{"formula": "tetragonal Cu6AlRh", "sg": "P4/mmm, tetragonal", "xc": "GAM", "remark": "doubtful", "density of states within about 0.2 eV of the Fermi level [states/eV per atom]": 0.299}
{"formula": "monoclinic Zr4CN2O", "sg": "P2/m, monoclinic", "xc": "MACE-MPA-0 (machine-learned potential)", "bulk modulus [GPa]": 237}
{"formula": "tetragonal WAg2Se4", "sg": "I-42m, tetragonal", "xc": "BEEF-vdW", "remark": "doubtful: it relaxed to a cell whose proportions differ from the given one's by over 8%", "calculated smallest direct gap [eV]": 1.337}
{"formula": "monoclinic ordered TaGe0.75Sn0.25", "sg": "Pm, monoclinic", "xc": "HISS+SOC", "density of states within about 0.2 eV of the Fermi level [states/eV per atom]": 0.397}
{"formula": "Y6BiO12", "sg": "R-3", "case": "-0.8% uniaxial strain along [0001]", "xc": "MACE-MPA-0 (machine-learned potential)", "energy relative to the unstrained cell [meV/atom]": 0.536, "uniaxial stress, positive in tension [GPa]": -1.512}
{"formula": "monoclinic ordered In0.2Al0.8Sb0.8P0.2", "sg": "Cm, monoclinic", "xc": "HSE06", "calculated smallest direct gap [eV]": 1.347}
{"formula": "monoclinic PtSrAs2", "sg": "P2/m, monoclinic", "xc": "HSE06", "bulk modulus [GPa]": 63}
{"formula": "orthorhombic Cu3La2Ge", "sg": "Pmm2, orthorhombic", "xc": "PBEsol", "resistivity at 300 K [μΩ cm]": 56.9}
{"formula": "orthorhombic Ni2V", "sg": "Cmcm, orthorhombic", "xc": "LDA (VWN)", "net moment [μB per atom]": 0.00}
{"formula": "KRuO3", "sg": "P4/mmm", "xc": "PBEsol", "resistivity at 300 K [μΩ cm]": 11.8}
{"formula": "monoclinic CrK2OCl5", "sg": "Cm, monoclinic", "xc": "r2SCAN", "remark": "doubtful", "hole mass (harmonic mean over directions) [m_e]": 2.544}
{"formula": "Ti2Pt3", "sg": "I4/mmm", "xc": "r2SCAN", "bulk modulus [GPa]": 216}
{"formula": "Na2LiAg3C6", "sg": "R32", "case": "+2.25% uniaxial strain along [11-20]", "xc": "HSE06", "calculated smallest direct gap [eV]": 3.456}
{"formula": "W2MoSiC4", "sg": "P3m1", "xc": "PET-OMat-S (machine-learned potential)", "volume [Å³ per atom]": 12.3}
{"formula": "trigonal Sn2HfSc3C2", "sg": "P3m1, trigonal", "xc": "r2SCAN", "volume [Å³ per atom]": 18.0}
{"formula": "rhombohedral ordered AlP0.5As0.5", "sg": "R3m, rhombohedral", "case": "biaxially strained by +2.25% in the (0001) plane", "xc": "LDA", "calculated band gap [eV]": 1.29}
{"formula": "FePt2Pd", "sg": "P4/mmm", "xc": "r2SCAN", "remark": "not the ground state", "lowest optical phonon at the zone centre (negative if imaginary) [cm⁻¹]": 72.62}
{"formula": "Ba2AgCu2", "sg": "R-3m", "xc": "PET-MAD-S 1.6 (machine-learned potential)", "shear modulus (Hill average) [GPa]": 6.64, "Young's modulus (Hill average) [GPa]": 17.85, "elastic constant C11 [GPa]": 51.08, "elastic constant C12 [GPa]": 32.61, "elastic constant C13 [GPa]": 1.05, "elastic constant C33 [GPa]": 25.35}
{"formula": "orthorhombic copper aluminum oxide", "sg": "Pna2_1, orthorhombic", "xc": "PBEsol", "lowest optical phonon at the zone centre (negative if imaginary) [cm⁻¹]": 67.13}
{"formula": "wolframite InTaO4", "sg": "P2/c", "case": "+0.5% uniaxial strain along [010]", "xc": "r2SCAN", "volume [Å³ per atom]": 12.1, "experiment": "unstrained InTaO4 (P2/c): volume = 11.98 Å³/atom (diffraction)"}
{"formula": "orthorhombic ordered InTe0.5S0.5", "sg": "Pmn2_1, orthorhombic", "case": "+1% uniaxial deformation along [001]", "xc": "r2SCAN+D4", "calculated band gap [eV]": 1.37}
{"formula": "orthorhombic W2VHf", "sg": "Cmmm, orthorhombic", "xc": "MACE-MPA-0 (machine-learned potential)", "energy of formation [eV per atom]": 0.07}
{"formula": "beta-cristobalite-type GeO2", "sg": "I-42d", "case": "+2% biaxial strain in the (001) plane", "xc": "PBEsol", "remark": "without LO-TO splitting", "top optical phonon [cm⁻¹]": 910, "experiment": "unstrained GeO2 (rutile-type, P42/mnm): highest zone-centre phonon = 873 cm⁻¹ (300 K, micro-Raman spectroscopy)"}
{"formula": "hexagonal Ag5Hf", "sg": "P-62m, hexagonal", "xc": "PET-OMAD-S (machine-learned potential)", "bulk modulus [GPa]": 123}